{"compound": "Al1 Au3 Y4", "space_group": "Pmm2", "method": "DFT-r2SCAN", "compression modulus [GPa]": 81}
{"compound": "lanthanum ferrite (LaFeO3)", "space_group": "Imma", "experiment": "LaFeO3 (Pnma): bulk modulus 175 GPa (powder, 110 K, high-pressure neutron diffraction to 6.4 GPa)", "method": "r2SCAN+U", "compression modulus [GPa]": 179}
{"compound": "Mo4 Ru1", "space_group": "C2/m", "method": "DFT-r2SCAN", "compression modulus [GPa]": 276}
{"compound": "H12 N8 Ni1 O6", "space_group": "P-3c1", "method": "r2SCAN+rVV10", "compression modulus [GPa]": 43}
{"compound": "sodium bismuth tungstate (NaBiW2O8)", "space_group": "I-4", "method": "DFT-r2SCAN", "compression modulus [GPa]": 80}
{"compound": "Ca1 Mn1 O6 Sr1 Ti1", "space_group": "P4mm", "method": "r2SCAN+U", "compression modulus [GPa]": 184}
{"compound": "La1 Si2 Y1", "space_group": "Amm2", "method": "DFT-r2SCAN", "compression modulus [GPa]": 79}
{"compound": "Ag2 Sr5", "space_group": "C2/c", "method": "DFT-r2SCAN", "compression modulus [GPa]": 18}